With vdW-DF-cx, we obtain for rutile FeF$_2$ [P4$_2$/mnm] a lattice parameter a of 4.658 angstrom and a lattice constant c of 3.330 angstrom. Experimentally, it has a = 4.694 Å.

With revPBE, we obtain for SrCu$_2$O$_2$ [I4$_1$/amd] a lattice parameter a of 5.637 angstrom and a lattice constant c of 9.852 angstrom. Experiment gives it a = 5.469, c = 9.826 Å (powder).

With rVV10, we obtain for GdAlO$_3$ perovskite a lattice parameter a of 5.382 angstrom, a b-axis lattice constant of 7.531 angstrom and a lattice constant c of 5.306 angstrom. As measured, it has a = 5.305, b = 7.449, c = 5.254 Å (295 K, diffraction, on the paper's own axes).

With r²SCAN, we obtain for LiLuF$_4$ [I4$_1$/a] a lattice parameter a of 5.121 angstrom and a lattice constant c of 10.541 angstrom. Experiment gives LiLuF4 (I41/a) a = 5.13, c = 10.55 Å.

Calculations on Ba3P3O10Cl [Pca21] with r²SCANh yield a lattice parameter a of 14.243 angstrom, a b-axis lattice constant of 5.600 angstrom and a lattice constant c of 14.173 angstrom. Measurements on it find a = 14.277, b = 5.597, c = 14.159 Å (293 K, diffraction, on the paper's own axes).

With r²SCAN0, we obtain for 2H-ZnS a lattice parameter a of 3.810 angstrom and a lattice constant c of 6.242 angstrom. When it is measured, a = 3.819, c = 6.247 Å (wurtzite).

With rVV10, we obtain for NbMn$_2$ Laves phase a lattice parameter a of 4.836 angstrom and a lattice constant c of 7.951 angstrom. In experiments on NbMn2 (P63/mmc), a = 4.89, c = 7.997 Å (C14 Laves, MgZn2-type, 300 K, single crystal XRD).

With optB86b-vdW, we obtain for orthorhombic OsB$_2$ [Pmmn] a lattice parameter a of 2.879 angstrom, a b-axis lattice constant of 4.692 angstrom and a lattice constant c of 4.089 angstrom. Measurements on OsB2 (Pmmn) find a = 4.686, b = 2.873, c = 4.078 Å (orthorhombic OsB2 type, 300 K, Pmmn setting, powder XRD, on the paper's own axes).

Calculations on W10O29 [P2/m] with r²SCAN+D3 yield a lattice parameter a of 12.051 angstrom, a b-axis lattice constant of 3.773 angstrom, a lattice constant c of 23.662 angstrom and an interaxial angle β of 94.40 degrees. As measured, it has a = 12.08, b = 3.782, c = 23.62 Å (polycrystal, powder X-ray diffraction, on the paper's own axes).

With OFR2, we obtain for pyrite-type CoSe$_2$ a lattice parameter a of 5.803 angstrom. In experiments on CoSe2 (Pa-3), a = 5.859 Å.

With PBE0, we obtain for GaNb$_4$S$_8$ [F$\bar{4}$3m] a lattice parameter a of 9.982 angstrom. Experiment gives it a = 10.02 Å (X-ray diffraction).

With vdW-DF3-opt2, we obtain for CuCd(SeO$_3$)$_2$ [P2$_1$/c] a lattice parameter a of 7.568 angstrom, a b-axis lattice constant of 10.421 angstrom, a lattice constant c of 7.192 angstrom and an interaxial angle β of 93.73 degrees.

Calculations on NaYbS$_2$ [R$\bar{3}$m] with HSE06 yield a lattice parameter a of 3.923 angstrom and a lattice constant c of 19.834 angstrom. In experiments on NaYbS2 (R-3m), a = 3.901, c = 19.736 Å (293 K, diffraction).

Calculations on B1 RbCl with vdW-DF-cx yield a lattice parameter a of 6.589 angstrom. When RbCl (Fm-3m) is measured, a = 6.58 Å (rock-salt, 298 K).

Calculations on LuNiC$_2$ [Amm2] with revPBE yield a lattice parameter a of 3.508 angstrom, a b-axis lattice constant of 4.512 angstrom and a lattice constant c of 5.989 angstrom. Experiment gives LuNiC2 (Amm2) a = 3.451, b = 4.479, c = 5.986 Å (single crystal, 298 K, single-crystal XRD, on the paper's own axes).

Calculations on Co2MnSn [Fm-3m] with HSE06 yield a lattice parameter a of 6.168 angstrom. When it is measured, a = 6 Å (L2_1 full Heusler).

With HSEsol, we obtain for Ti2AlC MAX phase [P63/mmc] a lattice parameter a of 3.025 angstrom and a lattice constant c of 13.597 angstrom. Measurements on Ti2AlC (P63/mmc) find a = 3.06, c = 13.647 Å (powder XRD).

With r²SCAN+U, we obtain for corundum-type Co$_4$Nb$_2$O$_9$ a lattice parameter a of 5.183 angstrom and a lattice constant c of 14.096 angstrom. Measurements on it find a = 5.169, c = 14.127 Å (powder, 295 K, X-ray diffraction).

With r²SCANh, we obtain for L12 TmPt$_3$ a lattice parameter a of 4.043 angstrom. Measurements on it find a = 4.042 Å (ordered Cu3Au type).

Calculations on matlockite-type BaClF with rVV10 yield a lattice parameter a of 4.398 angstrom and a lattice constant c of 7.264 angstrom. Experiment gives it a = 4.394 Å (PbFCl type).

With PBE+D3, we obtain for Ba$_9$SrTi$_{10}$O$_{30}$ [P4] a lattice parameter a of 8.871 angstrom and a lattice constant c of 8.151 angstrom.

With r²SCAN, we obtain for MnP-type IrSi [Pnma] a lattice parameter a of 5.542 angstrom, a b-axis lattice constant of 3.250 angstrom and a lattice constant c of 6.272 angstrom. Experimentally, IrSi (Pnma) has a = 5.546 Å (powder, on the paper's own axes).

With revTPSS, we obtain for C15 YFe$_2$ [Fd$\bar{3}$m] a lattice parameter a of 7.187 angstrom. As measured, it has a = 7.356 Å (MgCu2 type).

With r²SCAN+rVV10, we obtain for LiOH [P4/nmm] a lattice parameter a of 3.497 angstrom and a lattice constant c of 4.170 angstrom. Measurements on it find a = 3.553, c = 4.348 Å (298 K, X-ray powder diffraction).